Computed values

compound	space group	system	method	remark	result	observed
GePt	P63/mmc, #194	-	PBEsol	-	computed band gap 0.0 eV	GePt (B31, Pnma): band gap 0 eV (a metal, no gap)
CoO6WY2	R-3, #148	-	PET-OMat-S (machine-learned potential)	without LO-TO splitting	top optical phonon 703 cm⁻¹	-
AuPd5Sn3	P63/mcm, #193	-	PBEsol	-	energy of formation -0.5 eV per atom	-
ordered BiSbS0.5Te2.5	R3m, #160	under uniaxial strain of +2% in the [11-20] direction, other dimensions fixed	LDA	-	mean electron mass 0.19 electron masses	-
Cu3Au-type Cu3Pd	-	-	MEAM (force field)	-	volume 12 Å³ per atom	volume 12.56 Å³/atom (diffraction)
Mg6W	Fm-3m, #225	-	PBEsol	-	volume 22 Å³ per atom	-
CoKO2	P63/mmc, #194	-	PET-OMat-S (machine-learned potential)	-	volume 11 Å³ per atom	CoKO2 (P4/nmm): volume 14.36 Å³/atom (diffraction)
C9H8BrNO	P-1, #2	-	rVV10	without LO-TO splitting	top optical phonon 3135 cm⁻¹	-
LaCuO3	R-3c	-0.5% biaxial strain in the (0001) plane	SevenNet-0 (machine-learned potential)	-	energy relative to the unstrained cell 0.420 meV/atom; mean in-plane stress, positive in tension -1.151 GPa	-
S2Sc2Te	Immm, #71	-	r2SCAN	-	mean electron mass 0.72 electron masses	-
Cu8V	I4/mmm, #139	-	PBEsol+SOC	-	density of states within about 0.2 eV of the Fermi level 0.705 states/eV per atom; largest spin moment on one atom 1.837 μB; largest orbital moment on one atom, in size 0.019 μB	-
BiGaNa	C2/m, #12	-	TM	-	density of states within about 0.2 eV of the Fermi level 0.120 states/eV per atom	-
Bi2Te3	R-3c, #167	-	r2SCAN	-	volume 38 Å³ per atom	Bi2Te3 (R-3m): volume 33.95 Å³/atom (diffraction)
AgGaS2	R3m, #160	-	LDA	-	mean electron mass 0.30 electron masses	-
AlBaIrO6	P-31c, #163	-	HSE06	doubtful: it includes the strain energy of another functional's geometry	energy of formation -1.7 eV per atom	-
Ca3Ga4Si2	C2/m, #12	-	r2SCAN	-	volume 22 Å³ per atom	-